Simulation summary

compound; symmetry; case; functional; remark; result; experimental value
SnSTe; R-3m; on the lattice of TiSTe; vdW-DF-cx; -; average DOS within approximately ±0.2 eV of the Fermi level 0.449 states/eV per atom; -
Zn2CuSc; Fm-3m; -; optB86b-vdW; -; "average DOS within approximately ±0.2 eV of the Fermi level 0.388 states/eV per atom; Fermi velocity averaged over the Fermi surface 5.487 10⁵ m/s"; -
SnTi2; P-62m; -; HSEsol; -; average DOS within approximately ±0.2 eV of the Fermi level 0.852 states/eV per atom; -
NbIr3; P63/mmc; on the lattice of WIr3; mBEEF; doubtful; average DOS within approximately ±0.2 eV of the Fermi level 0.304 states/eV per atom; -
RuV5; Cmmm; -; LDA (VWN); -; average DOS within approximately ±0.2 eV of the Fermi level 0.964 states/eV per atom; -
Ta2SiB; P6_3/mmc; on the lattice of Ta2GaB; DFT-r2SCAN; -; average DOS within approximately ±0.2 eV of the Fermi level 0.320 states/eV per atom; -
HfNbCSn; P6_3mc; -; DFT-PBEsol; -; "average DOS within approximately ±0.2 eV of the Fermi level 0.517 states/eV per atom; shear modulus (VRH average) 79.49 GPa; Hill Young's modulus EH 205.4 GPa; elastic constant C11 243.1 GPa; elastic constant C12 130.4 GPa; elastic constant C13 113.1 GPa"; -
PdPtIn2; Fm-3m; on the lattice of PdNiIn2; HSE12s; -; "average DOS within approximately ±0.2 eV of the Fermi level 0.246 states/eV per atom; Fermi velocity averaged over the Fermi surface 13.88 10⁵ m/s"; -
Au3Cu2Ca; P6/mmm; -; DFT-r2SCAN; -; "average DOS within approximately ±0.2 eV of the Fermi level 0.385 states/eV per atom; orientationally averaged unscreened plasma frequency 6.112 eV; basal-plane Drude plasma energy ħω_p 5.471 eV; ħω_p,c 7.224 eV; direction-averaged ρλ 11.39 10⁻¹⁶ Ω m²; (ρλ)_ab 13.17 10⁻¹⁶ Ω m²"; -
CuRh2Hf; P4/mmm; -; DFT-r2SCAN; -; "average DOS within approximately ±0.2 eV of the Fermi level 0.836 states/eV per atom; Fermi velocity averaged over the Fermi surface 3.005 10⁵ m/s"; -
RhNiMg4; Cmmm; -3% biaxial strain in the (010) plane; HISS; -; "average DOS within approximately ±0.2 eV of the Fermi level 0.221 states/eV per atom; ΔE vs. the undeformed cell 13.30 meV atom⁻¹; mean biaxial stress (tension positive) -4.574 GPa"; -
CuSrO2; Cmcm; -3% biaxial strain in the (010) plane; WC; doubtful: a missing or small moment may come from starting with too little spin, or none; average DOS within approximately ±0.2 eV of the Fermi level 0.176 states/eV per atom; -
IrRh3; Pm-3m; -1.5% uniaxial strain along [001]; DFT-r2SCAN; -; "average DOS within approximately ±0.2 eV of the Fermi level 1.208 states/eV per atom; Fermi velocity averaged over the Fermi surface 5.316 10⁵ m/s; ΔE vs. the undeformed cell 3.569 meV atom⁻¹; σ_uniaxial (tensile > 0) -5.533 GPa"; -
Ga3ZnCa; I-4m2; -; DFT-PBEsol; -; "average DOS within approximately ±0.2 eV of the Fermi level 0.199 states/eV per atom; shear modulus (VRH average) 39.11 GPa; Hill Young's modulus EH 97.37 GPa; elastic constant C11 103.4 GPa; elastic constant C12 38.66 GPa; elastic constant C13 36.66 GPa"; -
MnSrGe; P4/nmm; +2% uniaxial strain along [001]; DFT-PBEsol; -; "average DOS within approximately ±0.2 eV of the Fermi level 0.670 states/eV per atom; spin polarization near the Fermi level -32.15 %; maximum spin magnetic moment on a single atom 2.299 μ_B; ΔE vs. the undeformed cell 0.903 meV atom⁻¹; σ_uniaxial (tensile > 0) 0.560 GPa"; unstrained MnSrGe (P4/nmm): ordered moment 3.29 μB (for Mn, at a low temperature, by neutron diffraction)
Heusler Co2MnSi; -; +4.5% biaxial strain in the (110) plane; DFT-r2SCAN; -; "average DOS within approximately ±0.2 eV of the Fermi level 0.312 states/eV per atom; Fermi velocity averaged over the Fermi surface 5.333 10⁵ m/s; spin polarization near the Fermi level 85.70 %; maximum spin magnetic moment on a single atom 3.246 μ_B; ΔE vs. the undeformed cell 55.52 meV atom⁻¹; mean biaxial stress (tension positive) 16.26 GPa"; unstrained Co2MnSi (L21, Fm-3m): ordered moment 3.6 μB (for Mn)